{"formula": "fluorite-type cobalt disilicide", "xc": "PBE", "atomic volume [A^3/atom]": 12.9, "experiment": "volume 12.87 Å³/atom (diffraction)"}
{"formula": "Pt", "sg": "Fm-3m", "xc": "optB88-vdW", "atomic volume [A^3/atom]": 15.8, "experiment": "volume 15.08 Å³/atom (diffraction)"}
{"formula": "SiO2", "sg": "P6422", "case": "+3% biaxial strain in the (0001) plane", "xc": "non-SCC DFTB (tight binding)", "atomic volume [A^3/atom]": 13.3, "experiment": "unstrained SiO2 (P6222): volume 13.23 Å³/atom (diffraction)"}
{"formula": "TiCrCN", "sg": "#123", "xc": "PBE", "remark": "not the ground state", "atomic volume [A^3/atom]": 9.4}
{"formula": "ordered Cd0.25Mg0.75O", "sg": "#99", "xc": "PBE+D3(BJ)", "atomic volume [A^3/atom]": 12.3}
{"formula": "Na3Cl2Br", "sg": "#139", "xc": "PBEsol", "atomic volume [A^3/atom]": 23.3}
{"formula": "La3NbO7", "sg": "#65", "xc": "PBE", "atomic volume [A^3/atom]": 15.6, "experiment": "La3NbO7 (Cmcm): volume 15.01 Å³/atom (diffraction)"}
{"formula": "Sr2FeI6", "sg": "#225", "case": "at p = 4 GPa", "xc": "PET-OMat-S (machine-learned potential)", "atomic volume [A^3/atom]": 31.5}
{"formula": "Pt2NiAg2Cu7", "sg": "Pmmm", "case": "-1.2% biaxial strain in the (001) plane", "xc": "SevenNet-0 (machine-learned potential)", "atomic volume [A^3/atom]": 13.2}
{"formula": "TiNbN2", "sg": "#12", "xc": "PBEsol", "atomic volume [A^3/atom]": 9.9}
{"formula": "alpha-AlF3", "sg": "R-3c", "xc": "r2SCAN", "atomic volume [A^3/atom]": 10.8, "experiment": "volume 10.92 Å³/atom (diffraction)"}
{"formula": "ordered InTe0.5Se0.5", "sg": "#123", "xc": "r2SCAN", "atomic volume [A^3/atom]": 26.2}
{"formula": "PbZn2PSb", "sg": "#99", "xc": "PBEsol", "atomic volume [A^3/atom]": 24.5}
{"formula": "Na2HCl", "sg": "#127", "xc": "PBE", "atomic volume [A^3/atom]": 18.9}
{"formula": "ZrTi2Nb2N5", "sg": "#160", "case": "uniaxially strained by -3.6% along [0001]", "xc": "PBEsol", "atomic volume [A^3/atom]": 10.2}
{"formula": "Ag2ReMoO6", "sg": "#148", "xc": "MACE-MPA-0 (machine-learned potential)", "atomic volume [A^3/atom]": 12.3}
{"formula": "MnVAlSn2", "sg": "#64", "xc": "PBE", "atomic volume [A^3/atom]": 17.7}
{"formula": "MgO", "sg": "Fm-3m", "xc": "r2SCAN", "atomic volume [A^3/atom]": 9.2, "experiment": "volume 9.35 Å³/atom (300 K, diffraction)"}
{"formula": "NbWMo2S8", "sg": "#156", "case": "uniaxially strained by -0.75% along [1-100]", "xc": "GFN1-xTB (tight binding)", "atomic volume [A^3/atom]": 17.1}
{"formula": "MgSnS2", "sg": "#129", "case": "at p = 4 GPa", "xc": "r²SCAN+rVV10", "atomic volume [A^3/atom]": 22.1}
{"formula": "cristobalite-type boron arsenate", "sg": "#82", "case": "uniaxially strained by +1% along [110]", "xc": "PBE", "atomic volume [A^3/atom]": 12.1, "experiment": "unstrained BAsO4 (I-4): volume 11.26 Å³/atom (diffraction)"}
{"formula": "Mn2PI", "sg": "#187", "xc": "PBE", "remark": "not the ground state", "atomic volume [A^3/atom]": 20.0}
{"formula": "Fe5Pt3", "sg": "#65", "xc": "SevenNet-0 (machine-learned potential)", "remark": "doubtful: it relaxed to a cell whose proportions differ from the given one's by over 8%", "atomic volume [A^3/atom]": 13.4}
{"formula": "ScTlS2", "sg": "#194", "case": "(10-10) plane strained biaxially by +2%", "xc": "r2SCAN", "atomic volume [A^3/atom]": 23.8}